DFT results

[vdW-DF-C09] orthorhombic GePd2SiTi2 (space group Pmn21, no. 31), on the lattice of Ti2Ni2GeSi (remark: doubtful: the average over energy may be far from the value at the Fermi level itself, and can even change the other way): density of states within about 0.4 eV of the Fermi energy = 0.377 states/eV per atom
[PBEsol] cubic Ba2HfO6Zr (space group Fm-3m, no. 225), +1% biaxial strain in the (001) plane, other dimensions held: CBM effective mass = 0.48 m0
[SevenNet-l3i5 (machine-learned potential)] CuGa5Se8 (space group F-43m): formation energy = -0.43 eV/atom
[r²SCAN] cementite (iron carbide): formation energy = 0.13 eV/atom [observed: formation enthalpy = 24.996 kJ/mol (298 K)]
[r²SCAN] orthorhombic As2B3GaN2 (space group Pmm2, no. 25): harmonic mean of the directional hole effective masses = 0.363 m0
[r2SCAN+rVV10] brucite-type CdH2O2, +3% uniaxial strain along [11-20]: average volume per atom = 9.8 Å3/atom [observed: unstrained CdH2O2 (Cm): volume = 9.85 Å³/atom (diffraction)]
[SevenNet-l3i5 (machine-learned potential)] monoclinic Mo2NbTi (space group P2/m, no. 10): formation energy = -0.12 eV/atom
[vdW-DF2] trigonal Nb3Se7TeW (space group P3m1, no. 156) (remark: doubtful): density of states within about 0.4 eV of the Fermi energy = 0.596 states/eV per atom
[PBE] hexagonal MoP4TaV2 (space group P-6m2, no. 187), -3% biaxial strain in the (0001) plane, other dimensions held (remark: doubtful): strain energy per atom = 33.45 meV atom⁻¹
[LDA] hexagonal Co6P4Zn (space group P-6m2, no. 187): density of states within about 0.4 eV of the Fermi energy = 0.575 states/eV per atom
[PET-OMAD-S (machine-learned potential)] tetragonal CNNb2 (space group P4/nmm, no. 129), -2.4% uniaxial strain along [001]: average volume per atom = 10.7 Å3/atom
[LDA] rhombohedral Co3Ni2Si10 (space group R-3m, no. 166): density of states within about 0.4 eV of the Fermi energy = 0.209 states/eV per atom
[SCAN] TiTaNbN3 (space group C2/m) (remark: doubtful: it includes the strain energy of another functional's geometry): total-energy difference E − E(ordered Imm2) = 4.052 meV atom⁻¹
[vdW-DF] Sn6S (space group P-31c), +1% biaxial strain in the (0001) plane, other dimensions held: density of states within about 0.4 eV of the Fermi energy = 0.513 states/eV per atom
[HSE06@PBE] tetragonal strontium aluminum tantalate (Sr2AlTaO6) (space group P4/mmm, no. 123): computed lowest direct band-gap energy E_dir = 3.559 eV
[revPBE+D3] trigonal selenium, -2.25% uniaxial strain along [11-20], other dimensions held: frequency of the lowest Γ-point optical mode (negative values denote imaginary frequencies) = 112.0 1/cm